First-principles data

## Ga2AlPAs2 [Imm2]
PBE+D4 results
volume: 22.0 Å3/atom

## Ag3AsSe3 [R3c], at 6 GPa
PET-MAD-S 1.6 (machine-learned potential) results
volume: 20.4 Å3/atom
experiment: Ag3AsSe3 (R3c) at ambient pressure: volume = 23.06 Å³/atom (diffraction)

## ZrReS2Te2 [P-6m2]
r²SCAN+D3(BJ) results
volume: 22.9 Å3/atom

## YIn3N4 [Cmmm], biaxially strained by +0.75% in the (100) plane
GGA-PBE results
volume: 13.6 Å3/atom

## K2TaSbO6 [Fm-3m]
SevenNet-0 (machine-learned potential) results
volume: 13.0 Å3/atom

## chalcopyrite ZnSnAs2 [I-42d]
PET-OMAD-S (machine-learned potential) results
volume: 25.1 Å3/atom
experiment: volume = 25.04 Å³/atom (diffraction)

## In2PbP2 [Cmcm], -0.8% uniaxial strain along [100]
GGA-PBEsol results
volume: 24.1 Å3/atom

## PbSnO3 [Amm2]
MACE-MPA-0 (machine-learned potential) results
volume: 14.3 Å3/atom
experiment: PbSnO3 (Fd-3m): volume = 15.39 Å³/atom (diffraction)